SevenNet-0 (machine-learned potential) run on ScBa2BiO6 (P4/mmm) finished: E_f = -2.42 eV/atom
DFT-PBEsol run on GeBiSbTe₄, isolated sheet finished: average electron effective mass = 0.09 m0
DFT-PBE run on Hf₂SrPbO₆ (I4̄2m) finished: average volume per atom = 14.1 A^3/atom
optB88-vdW run on Al₂NiLi (Fm3̄m), on the lattice of LiIrAl2 finished: DOS near EF (about ±0.2 eV) = 0.261 states/eV per atom, Fermi-surface average of vF = 9.274 10⁵ m/s, largest local magnetic moment (spin contribution) = 0.000 μ_B
DFT-r2SCAN run on Pt₃Ta (Pmmn), -2% biaxial strain in the (001) plane finished: maximum first-shell bond length around platinum = 2.883 angstrom, out-of-plane strain ε⊥ for the (001) orientation = 1.966 %
r2SCAN+D4 run on Na₂NCl (P6̄m2) (remark: doubtful: it includes the strain energy of another functional's geometry) finished: E_f = -1.04 eV/atom
DFT-r2SCAN run on ZrHfAl₄C₅ (R3m), -2% biaxial strain in the (0001) plane finished: average volume per atom = 11.5 A^3/atom
DFT-PBE run on VCr4P3 (I4/mcm) finished: largest local magnetic moment (spin contribution) = 0.800 μ_B
PET-MAD-S 1.6 (machine-learned potential) run on KCsTeCl₆ (F4̄3m), -2% uniaxial strain along [110] finished: strain energy per atom = 0.845 meV atom⁻¹, uniaxial stress (tension positive) = -0.458 GPa
CHGNet 0.3.0 (machine-learned potential) run on B2 FeCo, -3% uniaxial strain along [110], other dimensions held (remark: without LO-TO splitting) finished: top zone-centre optical mode = 186 cm^-1
DFT-PBE run on GeTe (F-43m) finished: E_f = 0.16 eV/atom [experiment: GeTe (R3m): formation enthalpy = -49.6 kJ/mol (at 298 K)]
RPBE run on TiO₂ (titanium(IV) oxide) (P6₂22) finished: average electron effective mass = 1.19 m0 [experiment: TiO2 (anatase, I41/amd): electron mass = 1 m_e (approximate)]